First-principles data

| Formula | Symmetry | System | Theory | Remark | top zone-centre optical mode [cm-1] | expt. |
|---|---|---|---|---|---|---|
| NiAlCo2 | Pmmm | - | EAM (force field) | without LO-TO splitting | 314 | - |
| V6WN7 | R-3 | - | PET-OMat-S (machine-learned potential) | without LO-TO splitting | 701 | - |
| HgTe | P3221 | +0.75% biaxial strain in the (0001) plane | PBEsol | without LO-TO splitting | 166 | HgTe (zinc blende, F-43m): highest zone-centre phonon 116 cm⁻¹ (film, 1.5 K, resonant Raman scattering) |
| Pt2VSc | Amm2 | - | MACE-MPA-0 (machine-learned potential) | without LO-TO splitting | 211 | - |
| beta-Sn3N4 | - | - | PBEsol | without LO-TO splitting | 761 | - |
| wurtzite InP | P63mc | - | PBEsol | without LO-TO splitting | 329 | InP (zinc blende, F-43m): highest zone-centre phonon 302 cm⁻¹ (confocal micro-Raman) |
| NbWS4 | P-6m2 | +4.5% biaxial strain in the (0001) plane | vdW-DF2 | without LO-TO splitting | 376 | - |
| GeSi2 | C2/m | +3% biaxial strain in the (001) plane, other dimensions held | PET-MAD-S 1.6 (machine-learned potential) | without LO-TO splitting | 464 | - |
| ZnSiN2 | R3m | +1.6% biaxial strain in the (0001) plane | LDA | without LO-TO splitting | 995 | - |
| TiC | P63mc | - | r2SCAN | without LO-TO splitting | 870 | - |
| TiZr2Hf2N5 | R-3m | - | PET-OMat-S (machine-learned potential) | without LO-TO splitting | 536 | - |
| Zr2CaSrO6 | P4/mmm | - | MACE-MPA-0 (machine-learned potential) | without LO-TO splitting | 798 | - |